First-principles data

## CmSe2 (space group P4/nmm)
PBEsol results
atomic volume: 22.7 Å³/atom

## Ag2CdPbO4 (space group P2/m)
r2SCAN+rVV10 results
D(E) averaged from about 0.2 eV below to about 0.2 eV above EF: 0.163 states/eV per atom

## HfMo2CrN4 (space group P3m1)
PBEsol results
lattice constant a: 2.865 angstrom
c-axis lattice parameter: 11.06 angstrom
theoretical density: 10.10 g cm⁻³
mean nearest-neighbour distance: 2.131 angstrom

## Hg2RhAl3 (space group R-3m), at p = 10 GPa
BLYP results
atomic volume: 17.5 Å³/atom

## InAs (space group Cmcm)
r2SCAN results
formation enthalpy: -0.13 eV/atom
experimental value: InAs (zincblende, F-43m): formation enthalpy = -57.7 kJ/mol (300 K)

## LiEuGe2 (space group Pnma)
PBE+U results
atomic volume: 22.6 Å³/atom
experimental value: volume = 22.07 Å³/atom (200 K, diffraction)

## ordered Mg0.5Hg0.25Zn0.25Se (space group R3m)
HSE06 results
theoretical Eg: 1.54 eV

## C6H16Al2Cl4N2 (space group P-1)
HSE06+D3 results
atomic volume: 11.4 Å³/atom

## C8H2Cl4O4 (space group C2/m), lattice fixed to that of C8H2Br4O4
vdW-DF2 results
theoretical minimum direct band gap: 3.622 eV

## PtAl4Ge (space group P4/mmm)
PET-OMat-S (machine-learned potential) results
modulus of rigidity (Hill average): 26.66 GPa
isotropic Young's modulus in the Voigt–Reuss–Hill (VRH) scheme: 72.50 GPa
elastic stiffness c11: 134.4 GPa
elastic stiffness c12: 73.72 GPa
elastic stiffness c13: 74.96 GPa
elastic stiffness c33: 86.50 GPa

## Pb4SnS3Se2 (space group I4/mmm), at 4 GPa
r2SCAN results
relative change in volume ΔV/V0: -6.166 %

## isoferroplatinum (FePt3), -1.6% biaxial strain parallel to (001)
PBEsol results
remark: not the ground state
atomic volume: 14.1 Å³/atom
experimental value: unstrained FePt3 (Pm-3m): volume = 14.42 Å³/atom (diffraction)

## P4SeO7 (space group P-1), at 4 GPa
r2SCAN+D3(BJ) results
remark: doubtful
electron effective mass m*: 0.82 m₀

## LaNiAl (space group P-62m), +2.4% biaxial strain in the (0001) plane, other dimensions held
PET-OMAD-S (machine-learned potential) results
ΔE vs. the undeformed cell: 10.96 meV per atom
average of the two in-plane principal stresses (tension taken as positive): 3.345 GPa

## Pd2Ni13 (space group P-1)
PET-OMat-S (machine-learned potential) results
modulus of rigidity (Hill average): 80.39 GPa
isotropic Young's modulus in the Voigt–Reuss–Hill (VRH) scheme: 212.4 GPa
VRH Poisson's ratio: 0.321
longitudinal sound speed in the polycrystalline material: 5.681 km s⁻¹
S-wave velocity of the polycrystalline material: 2.918 km s⁻¹
θD^el: 431.8 K

## NiPtCu12 (space group P-1)
PET-OMat-S (machine-learned potential) results
formation enthalpy: -0.03 eV/atom

## ZrMn6GaPb5 (space group P-6m2)
LDA results
remark: not the ground state
theoretical Eg: 0.00 eV

## BeCdHgTe3 (space group P3m1)
r2SCAN results
formation enthalpy: -0.32 eV/atom

## Ti6RuRh (space group I4/mmm)
PET-OMat-S (machine-learned potential) results
formation enthalpy: -0.40 eV/atom

## Cd4Mg6TeS3Se6 (space group Pm)
PBEsol results
formation enthalpy: -0.94 eV/atom

## RbClF6 (space group R-3m), lattice fixed to that of KClF6
HSE06 results
theoretical Eg: 4.43 eV

## WAu7 (space group I4/mmm)
PBEsol results
atomic volume: 16.8 Å³/atom

## SnCd4Se4Te (space group R3m), +1.6% biaxial strain parallel to (0001)
PBEsol results
D(E) averaged from about 0.2 eV below to about 0.2 eV above EF: 0.142 states/eV per atom
ΔE vs. the undeformed cell: 3.514 meV per atom
average of the two in-plane principal stresses (tension taken as positive): 1.529 GPa

## CaAl2SiO6 (space group Cc)
rigid-ion Morse (force field) results
atomic volume: 10.4 Å³/atom

## Pb2GeS4 (space group P21/m)
HSE06 results
mean distance between the lead site and the 6 closest atoms: 3.100 angstrom

## CsRbNbCl4Br2 (space group I-4m2), [001] axis strained uniaxially by -3%
PBEsol results
atomic volume: 29.6 Å³/atom

## ordered PuAs0.75P0.25 (space group Pm-3m), +0.5% biaxial strain parallel to (001)
AM05 results
theoretical Eg: 0.00 eV

## Sc2TiO5 (space group Cmcm), +0.8% biaxial strain in the (001) plane
MACE-MPA-0 (machine-learned potential) results
atomic volume: 13.0 Å³/atom

## In2Ga5P7 (space group R3m), [0001] axis strained uniaxially by +1.5%
PBEsol results
hole eff. mass (directional harmonic avg.): 0.263 m₀
ΔE vs. the undeformed cell: 2.079 meV per atom
uniaxial stress (tension positive): 2.166 GPa

## Ba2BiAsO6 (space group R-3), lattice fixed to that of Ba2BiSbO6
PBEsol results
remark: doubtful
hole eff. mass (directional harmonic avg.): 1.022 m₀

## zinc-blende PbTe
PBEsol results
theoretical density: 5.978 g cm⁻³
mean nearest-neighbour distance: 3.114 angstrom
lattice constant a: 7.192 angstrom
mean distance between the lead site and the 4 closest atoms: 3.114 angstrom
experimental value: PbTe (rock-salt, Fm-3m): density = 8.24 g/cm³

## GeFBr (space group C2/m)
rev-vdW-DF2 results
hole eff. mass (directional harmonic avg.): 0.881 m₀